Calculated properties

Compound; Symmetry; System; experiment; Functional; Remark; Magnetic moment [μB/atom]
YCo5; P6/mmm; -; saturation moment per atom 1.383 μB (low-temperature magnetization); GGA-PBEsol; -; 1.1
CrNi3; Pmmm; -; -; TM; doubtful; 0.3
LaCoSn; P4/nmm; -; -; GGA-PBEsol; -; 0.2
Ti4CoCu; P4/mmm; +1% biaxial strain in the (110) plane; -; r2SCAN meta-GGA; -; 0.1
MoAgCl6; R-3; -1% uniaxial strain along [1-100]; -; r2SCAN meta-GGA; -; 0.1
GdLiS2; R-3m; -; -; PBEsol+U+SOC; -; 1.7
Mn3CoGa4; P4/mmm; -; -; GGA-PBEsol; -; 0.9
Fe3Pt2PdNi6; Pmm2; at 5 GPa; -; GGA-PBEsol; -; 1.1
Y3Ni2MnAl3; P-62m; -2.25% biaxial strain in the (0001) plane; -; DFT-LDA; -; 0.3
copper metasilicate (CuSiO3); R-3; -; -; r2SCAN meta-GGA; -; 0.2
Mn4Pt2Pd2CoNi3; I4mm; on the lattice of Mn4Fe2Pd2CoNi3; -; GGA-PBEsol; -; 1.4
RhNi3Ag4; R3m; -; -; r2SCAN meta-GGA; -; 0.3
Hf2VSe4Te2; C2/m; at 6 GPa; -; v2-sregTM; -; 0.2
C12H12Br2Cl2CuN2; P-1; +1.5% biaxial strain in the (001) plane; -; N12-SX; -; 0.0
WMnGaC; P-6m2; -; -; GGA-PBEsol; -; 0.3
V5ReFe4; P4/mmm; -; -; GGA-PBEsol; -; 0.3